Calculated properties

Formula & Space group & Case & experiment & Theory & Remark & Valence band maximum below the vacuum level [eV] \\
\hline
ordered Si0.5Sn0.5(001) surface & Fmmm & slab thickness 11.0 Å, H-passivated & - & HSE06 & - & 4.39 \\
Li3O4U(100) surface & I4/mmm & 8.9 Å thin film & - & HSE06 & doubtful: the result may owe much to the strain of another method's geometry & 3.45 \\
KLiSbTl(11-20) surface & R3m & 9.4 Å thin film & - & PBEsol & - & 3.47 \\
S2Zr(100) surface & P21/m & 9.6 Å thin film & S2Zr (P-3m1): ionisation energy = 6.9 eV (single crystal, (001) face, photoemission threshold) & HSE06 & - & 6.58 \\
MgSSeZn(10-10) surface & P63mc & 10.4 Å thin film & - & PBEsol & - & 5.74 \\
BaO2Zn(100) surface & Pna21 & 12.6 Å thin film & - & HISS & - & 4.12 \\
CsRb4Br5 & I4/mmm & (110) surface, 3.5 Å film & - & HSE06 & - & 6.38 \\
ordered Cd0.5Zn0.5Te(110) surface & Pmc21 & 7.7 Å thin film & - & r²SCAN & - & 5.53 \\
MgCu2SiSSe3 & Cm & (010) surface, 11.9 Å film & - & SCAN+rVV10 & - & 5.60 \\
GeIKO6(11-20) surface & P312 & 10.1 Å thin film & - & PBEsol & - & 6.73 \\
Ca2SrTe3(010) surface & Immm & 6.4 Å thin film & - & optB88-vdW & - & 4.94 \\
ordered In0.6Ga0.4P(100) surface & C2 & 9.0 Å thin film & - & r²SCAN & - & 4.73 \\
GeSiSn(010) surface & Imma & slab thickness 8.4 Å, H-passivated & - & r²SCAN & - & 4.15 \\
Mg2Cd3S4Te & R3m & (11-20) surface, 4.2 Å film & - & PBEsol & - & 5.96 \\
BiSbSc2Te6 & Cm & 2D form, 1-layer slab & - & r²SCAN+rVV10 & doubtful & 5.41 \\
AgVF6 & C2/m & (100) surface, 3.9 Å film & - & r²SCAN & - & 7.58 \\
CaF3Rb(100) surface & P4/mbm & 12.5 Å thin film & - & r²SCAN+D3(BJ)-ATM & - & 7.68 \\
S5SeSn2V & Cm & 2D form, 1-layer slab & - & rVV10 & doubtful & 6.12 \\
BaSiSr(100) surface & Pnma & 4.2 Å thin film & - & SG4 & - & 2.15 \\
CoS3Sb & C2/m & 2D form, 1-layer slab & - & r²SCAN & - & 5.21 \\
BeCdSe2(100) surface & Pmn21 & 9.7 Å thin film & - & PBEsol & - & 5.86 \\
Hg2InRbTe4(010) surface & I222 & 13.2 Å thin film & - & HSE06 & - & 6.01 \\
ordered Cd0.5Hg0.5S & - & film, in (100) orientation,, ~10 Å thick ({110} of the parent cubic lattice), outermost S replaced by Te & - & sX-LDA & - & 5.32 \\
CsNaZnS2 & - & (001) film, about 8 Å thick (on the ordered crystal's own axes), with Se for the outermost S & - & HSEsol & - & 5.11 \\